Calculated properties

According to DFT-r2SCAN, K2MnO2 (space group C2221) has a volume of 17.6 Å³ per atom.
At the DFT-r2SCAN level, Mn7Ni2Sb8 (manganese nickel antimonide) (space group Cm) shows an energy of formation of -0.18 eV per atom.
According to DFT-r2SCAN, RbBaHfTaO6 (space group F-43m) has a volume of 13.9 Å³ per atom.
According to DFT-HSE06, Sr3TaO4(PO4) (space group R3m) has a computed least direct gap of 6.41 eV.
According to DFT-PBE, Ba2LuUO6 (barium lutetium uranium oxide) (space group Fm-3m) has a computed band gap of 0.93 eV.
At the DFT-r2SCAN level, KMn2Cl6 (potassium manganese chloride) (space group Pc) shows an energy of formation of -1.61 eV per atom.
At the DFT-r2SCAN level, RbBOF2 (space group Pnma) shows a volume of 14.7 Å³ per atom.
At the r²SCAN+U level, MgVO3 (magnesium vanadium oxide) (space group P-1) shows a density of 4.09 g/cm³ and an energy above competing phases of 21 meV/atom.
According to PBEsol+U+V (U and V by linear response), Fe3S4 (iron sulfide) (space group I-42m) (element: Fe) has a largest moment of an atom by PBEsol+U+V of 3.65 μB.
According to DFT-r2SCAN, LuPd2Al intermetallic (space group Fm-3m) has a density of 10.06 g/cm³, a cohesive energy of 4.95 eV/atom and a states at Fermi level of 0.44 per eV per atom.
At the DFT-HSE06 level, Al3AgAs2Te2 (space group P-4m2) shows a computed least direct gap of 1.67 eV.
According to DFT-r2SCAN, tetragonal Mn2B (space group I4/mcm) has a density of 7.17 g/cm³ and a states at Fermi level of 0.37 per eV per atom. As measured, it has a density of 7.19 g/cm³ (CuAl2 type, X-ray density, X-ray diffraction).
At the DFT-r2SCAN level, Os2TiZnBa4O12 (space group R-3m) shows a density of 7.83 g/cm³, an energy above competing phases of -3 meV/atom and a cohesive energy of 5.69 eV/atom.
At the DFT-PBE level, MgPtSi (space group Pnma) shows a net moment of 0.00 μB per atom.
At the DFT-HSE06 level, CsSbTeSe (space group Pm) shows a computed band gap of 0.84 eV.
According to DFT-r2SCAN, VMoB2 (space group Amm2) has a volume of 9.7 Å³ per atom.
According to r²SCAN+U, MnV4O5 (manganese vanadium oxide) (space group R-3m) has a density of 5.51 g/cm³ and an energy above competing phases of 33 meV/atom.
At the DFT-r2SCAN level, ClO2F3 (space group Pnma) shows a volume of 14.1 Å³ per atom.
According to DFT-PBEsol, α-AgVO3 (space group C2/c) has a volume of 14.3 Å³ per atom. Experimentally, it has a volume of 14.08 Å³/atom (diffraction).
According to r²SCAN+rVV10, RbZn4Sb3 (rubidium zinc antimonide) (space group P4/mmm) has a density of 5.61 g/cm³, an energy above competing phases of 17 meV/atom, a cohesive energy of 2.20 eV/atom and a states at Fermi level of 0.13 per eV per atom.
According to DFT-PBE, CoGaAl2 intermetallic (space group P42/mnm) has an energy of formation of -0.36 eV per atom.
According to DFT-r2SCAN, Cs2LiAl3F12 (cesium lithium aluminum fluoride) (space group R-3m) has an energy of formation of -3.68 eV per atom.
According to r²SCAN+U, Ca3Co2O6 (calcium cobalt oxide) (space group C2/c) has a magnetisation of 0.00 T and a lead of parallel spins over the best other order of -1 meV per magnetic atom. In the lab, Ca3Co2O6 (R-3c) shows a saturation moment per atom of 0.4182 μB (single crystal, 10 K, SQUID magnetometry).
At the DFT-r2SCAN level, Lu2Pt3Sn3 (space group P63/mcm) shows an energy of formation of -0.88 eV per atom.